A neutral missing tellurium atom (site 1 of 2) in Pb3SSeTe (space group #156) (36 atoms/cell) was studied in DFT (LDA), where its computed widest gap near the Fermi level equals 0.355 eV and its computed gap between filled and empty levels equals 0.355 eV.
Within DFT-PBEsol, Mg2Cd2S3Se (space group Cm) is found to have a computed widest gap near the Fermi level of 1.734 eV and a computed gap between filled and empty levels of 1.734 eV.
Within HSE12, a neutral missing strontium atom (site 3 of 3) in Ga3Sr3N5 (space group #2) (44 atoms/cell) is found to have a computed widest gap near the Fermi level of 1.600 eV, a computed gap between filled and empty levels of 1.600 eV, a net spin moment of the cell of 2 μB and a largest spin moment on one atom of 0.691 μB.
Within r2SCAN+D3(BJ), a tantalum-for-tungsten substitution in WCaSr2N4 (space group #31) (1 in every 4 substituted) is found to have a computed widest gap near the Fermi level of 2.313 eV and a computed gap between filled and empty levels of 0.051 eV.
A chlorine-for-selenium substitution in zirconium(IV) selenide (ZrSe2) (space group #12) (1 in every 24 substituted) was studied in DFT (LDA), where its computed widest gap near the Fermi level equals 0.282 eV and its computed gap between filled and empty levels equals 0.000 eV. Experiment gives undoped ZrSe2 (P-3m1) a band gap of 1.18 eV.
Ge substituting for Ta in Ba3SrTa2O9 (space group P-3m1) (1 in 4) was studied in DFT-PBEsol, where its computed widest gap near the Fermi level equals 3.408 eV and its computed gap between filled and empty levels equals 0.000 eV.
Within r2SCAN+rVV10, a sulfur-for-oxygen substitution in Cu2SrO2 (space group #141) (1 in every 20 substituted) is found to have a computed widest gap near the Fermi level of 2.073 eV and a computed gap between filled and empty levels of 2.073 eV. When undoped Cu2SrO2 (I41/amd) is measured, the band gap is 3.3 eV (298 K).
magnesium aluminium oxide spinel (space group #227) was studied in DD-r2SCANH, where its computed widest gap near the Fermi level equals 9.291 eV and its computed gap between filled and empty levels equals 9.291 eV.
Within hybrid DFT (HSE06), O substituting for N in HgCoC4N4Se4 (space group P1) (1 in 8) (remark: doubtful) is found to have a computed widest gap near the Fermi level of 1.157 eV.
Within DD-RSH-CAM, Ga2Se2Te (space group I41md) is found to have a computed widest gap near the Fermi level of 3.056 eV and a computed gap between filled and empty levels of 3.056 eV.
Within EV93, enargite-type copper(I) tetrathiophosphate is found to have a computed widest gap near the Fermi level of 1.346 eV and a computed gap between filled and empty levels of 1.346 eV.
Within DFT (r2SCAN), Bi substituting for Ta in Ca2Ta2O7 (space group Fd-3m) (1 in 8) is found to have a computed widest gap near the Fermi level of 1.250 eV.
A neutral gallium-on-arsenic antisite defect (site 2 of 2) in Ga8As3Sb5 (space group #38) (32 atoms/cell) was studied in hybrid DFT (HSE06), where its computed widest gap near the Fermi level equals 0.499 eV and its computed gap between filled and empty levels equals 0.000 eV.
Within DSH, SrBa3O4 (space group #65) is found to have a computed widest gap near the Fermi level of 4.646 eV and a computed gap between filled and empty levels of 4.646 eV.
A silicon-for-sulfur substitution in gallium monosulfide (GaS) (space group #166) (1 in every 14 substituted) was studied in hybrid DFT (HSE06) (remark: doubtful), where its computed widest gap near the Fermi level equals 0.953 eV. As measured, GaS (3-layer polytype, R-3m) has a band gap of 2.55 eV (film, room-temperature photoluminescence).
Within PBEsol+D3(BJ), a neutral missing aluminum atom (site 1 of 2) in Al2MgSe4 (space group #82) (35 atoms/cell) is found to have a computed widest gap near the Fermi level of 1.102 eV and a computed gap between filled and empty levels of 0.350 eV.
Pd substituting for Ti in baddeleyite-type TiO2 (space group P21/c) (1 in 8) was studied in DFT (r2SCAN), where its computed widest gap near the Fermi level equals 1.835 eV and its computed gap between filled and empty levels equals 1.835 eV. Measurements on undoped TiO2 (phase not stated) find a band gap of 3.0 eV (bulk).
Within DD-RSH-CAM, neutral interstitial oxygen in LaLiC2O6 (space group #15) (40 atoms/cell) is found to have a computed widest gap near the Fermi level of 9.332 eV and a computed gap between filled and empty levels of 9.332 eV.
Within DFT-PBEsol, a neutral missing hafnium atom (site 2 of 2) in ZrHf2SiC4 (space group #156) (32 atoms/cell) is found to have a computed widest gap near the Fermi level of 0.501 eV and a computed gap between filled and empty levels of 0.109 eV.
A selenium-for-tellurium substitution in a sheet of tungsten(IV) telluride (WTe2) (dopant: Se, 4.17%) was studied in hybrid DFT (HSE06) (remark: doubtful), where its computed widest gap near the Fermi level equals 1.555 eV and its computed gap between filled and empty levels equals 1.555 eV.
Within DSH, a neutral vanadium-on-titanium antisite defect in V2TiBaO8 (space group #12) (48 atoms/cell) (remark: doubtful) is found to have a computed widest gap near the Fermi level of 5.161 eV.
Sb substituting for Te (next to 4 Hg) in Hg2ZnTe3 (space group I-4m2) (1 in 15) was studied in hybrid DFT (HSE06), where its computed widest gap near the Fermi level equals 0.450 eV and its computed gap between filled and empty levels equals 0.000 eV.
Within hybrid DFT (HSE06), a neutral F vacancy (next to 1 Mn) in LaMnF5 (space group C2/c) (28-atom cell) (remark: not the ground state) is found to have a computed widest gap near the Fermi level of 2.222 eV, a computed gap between filled and empty levels of 1.699 eV, a net spin moment of the cell of 19 μB and a largest spin moment on one atom of 4.429 μB.
Within hybrid DFT (HSE06), beta-silver tetraiodomercurate(II) is found to have a computed widest gap near the Fermi level of 2.248 eV and a computed gap between filled and empty levels of 2.248 eV. In the lab, Ag2HgI4 (I-4) shows a band gap of 2.45 eV (nanostructure, diffuse reflectance).
Within hybrid DFT (HSE06), K substituting for Sr (site 1 of 2) in Sr2Ag2SeTeF2 (space group P4mm) (1 in 8) (remark: doubtful: the k-mesh, or the interpolation on it, may be too coarse) is found to have a computed widest gap near the Fermi level of 1.976 eV.
Within hybrid DFT (HSE06), a beryllium-for-gallium substitution in Ga2InAs2Sb (space group #119) (1 in every 10 substituted) is found to have a computed widest gap near the Fermi level of 0.487 eV and a computed gap between filled and empty levels of 0.000 eV.
Within DFT (LDA), chromium disulfide (CrS2) (space group #160) is found to have a computed widest gap near the Fermi level of 0.422 eV and a computed gap between filled and empty levels of 0.422 eV.
Within PBE0, PdZrSrTe3 (space group #11) (remark: doubtful) is found to have a computed widest gap near the Fermi level of 0.434 eV and a computed gap between filled and empty levels of 0.434 eV.
YBa2B2O6Cl (space group #11) was studied in hybrid DFT (HSE06), where its computed widest gap near the Fermi level equals 5.824 eV and its computed gap between filled and empty levels equals 5.824 eV.
Within DD-RSH-CAM, Zn substituting for Al in La2FeAlO6 (space group C2/m) (1 in 4) (remark: not the ground state) is found to have a computed widest gap near the Fermi level of 3.985 eV, a computed gap between filled and empty levels of 0.000 eV, a net spin moment of the cell of 19 μB and a largest spin moment on one atom of 4.325 μB.
An iodine-for-selenium substitution (site 1 of 3) in Cd3Mg2Se5 (space group #119) (1 in every 25 substituted) was studied in DFT (LDA), where its computed widest gap near the Fermi level equals 1.041 eV and its computed gap between filled and empty levels equals 0.000 eV.
Within hybrid DFT (HSE06), a titanium-for-aluminum substitution in chalcopyrite silver aluminum ditelluride (dopant: Ti, 10%) is found to have a computed widest gap near the Fermi level of 1.875 eV, a computed gap between filled and empty levels of 1.875 eV, a net spin moment of the cell of 1 μB and a largest spin moment on one atom of 0.968 μB. Experimentally, undoped AgAlTe2 (chalcopyrite, I-42d) has a band gap of 2.27 eV (direct).